Benchmark for C7H6N4S (P-1)

Volume: calculated: rVV10 10.58 Å³/atom; PET-OMat-S+D3(BJ) (machine-learned potential) 10.9 Å³/atom; r²SCAN+D3(BJ) 10.65 Å³/atom; LDA 9.787 Å³/atom; r²SCAN+rVV10 10.49 Å³/atom; r²SCAN+D4 10.75 Å³/atom | expt.: 11.13 Å³/atom (100 K, diffraction)